{"formula": "trigonal W2N", "sg": "P-31m", "xc": "optB88-vdW", "computed E_gap [eV]": 0.00}
{"formula": "ilmenite-type LiAsO3", "case": "(0001) plane strained biaxially by +0.8%", "xc": "GW (G₀W₀@PBE)", "computed E_gap [eV]": 5.82}
{"formula": "monoclinic Al8Cu4AgIr3", "sg": "Cm", "case": "(100) plane strained biaxially by +0.5%", "xc": "PBE", "computed E_gap [eV]": 0.00}
{"formula": "CsGeClI2", "sg": "Pmmm", "xc": "HSE06@PBE", "computed E_gap [eV]": 2.58}
{"formula": "monoclinic GaIn3Y2N6", "sg": "Cm", "xc": "mBJ", "computed E_gap [eV]": 1.94}
{"formula": "monoclinic TiHfO4", "sg": "Pc", "case": "+1% uniaxial strain parallel to [100]", "xc": "PBE", "computed E_gap [eV]": 2.82, "lab value": "TiHfO4 (orthorhombic, Pbcn): optical gap = 3.42 eV (film, annealed, indirect allowed transition, XPS Hf:Ti 0.38:0.62, optical absorption)"}
{"formula": "trigonal Mo4SSe7", "sg": "P3m1", "case": "(0001) plane strained biaxially by +0.5%", "xc": "PBE", "computed E_gap [eV]": 0.57}
{"formula": "w-BN", "sg": "P63mc", "case": "+1% uniaxial strain along [1-100]", "xc": "LDA", "computed E_gap [eV]": 4.91, "lab value": "unstrained BN (hexagonal, P63/mmc): band gap = 6.4 eV (approximate)"}
{"formula": "PbHgSe2", "sg": "P3m1", "xc": "HSE06@PBE", "computed E_gap [eV]": 0.98}
{"formula": "monoclinic Mo4SSeTe6", "sg": "Pm", "xc": "HSEsol", "computed E_gap [eV]": 1.03}
{"formula": "trigonal MoWN2", "sg": "P3m1", "case": "+0.5% uniaxial strain parallel to [11-20]", "xc": "RPBE", "computed E_gap [eV]": 0.00}
{"formula": "InGaAlN3", "sg": "P3m1", "case": "+0.75% biaxial strain in the (11-20) plane", "xc": "PBE+D3(BJ)", "computed E_gap [eV]": 1.12}
{"formula": "cubic Ni2RuGe", "sg": "Fm-3m", "xc": "PBEsol", "computed E_gap [eV]": 0.00}
{"formula": "trigonal GeSi2", "sg": "P-3m1", "case": "+2% biaxial strain in (0001), no Poisson relaxation", "xc": "GW (G₀W₀@PBEsol)", "computed E_gap [eV]": 0.81}
{"formula": "cubic CoSbS", "sg": "P213", "case": "-1.5% uniaxial strain parallel to [001]", "xc": "PBE", "computed E_gap [eV]": 0.50, "lab value": "unstrained CoSbS (phase not stated): band gap = 0.69 eV (from high-temperature resistivity, resistivity Arrhenius fit)"}
{"formula": "β-SiC", "xc": "SCAN", "computed E_gap [eV]": 1.71, "lab value": "band gap = 2.36 eV (3C, 300 K)"}
{"formula": "trigonal In4Li5", "sg": "P-3m1", "case": "+2.4% uniaxial strain parallel to [11-20]", "xc": "r2SCAN", "computed E_gap [eV]": 0.00}
{"formula": "half-Heusler SnNiTi", "case": "(001) plane strained biaxially by +0.75%", "xc": "rev-vdW-DF2", "computed E_gap [eV]": 0.44}
{"formula": "rhombohedral GaInAl2O6", "sg": "R3", "xc": "HSE06@PBE", "computed E_gap [eV]": 4.78}
{"formula": "Ge4SSe3", "sg": "Pm", "xc": "HSE06@PBE", "remark": "doubtful: the step to a band edge, which was taken from another method's bands, may not hold here", "computed E_gap [eV]": 1.22, "lab value": "GeS0.25Se0.75 (alloy, Pnma): band gap = 1.27 eV (nanostructure, diffuse reflectance)"}
{"formula": "IrAl", "sg": "R-3m", "xc": "PBEsol", "computed E_gap [eV]": 0.00}
{"formula": "tetragonal Hg2SeTe", "sg": "P-4m2", "case": "[001] axis strained by -4.5%, remaining dimensions unchanged", "xc": "revTPSS", "computed E_gap [eV]": 0.00}
{"formula": "tetragonal NiFe", "sg": "P4/mmm", "case": "cell parameters taken from FePt", "xc": "BLYP", "computed E_gap [eV]": 0.00}
{"formula": "monoclinic PtSnHf2S8", "sg": "P2/m", "case": "[100] axis strained by -2.4%, remaining dimensions unchanged", "xc": "HSE06@PBE", "computed E_gap [eV]": 1.42}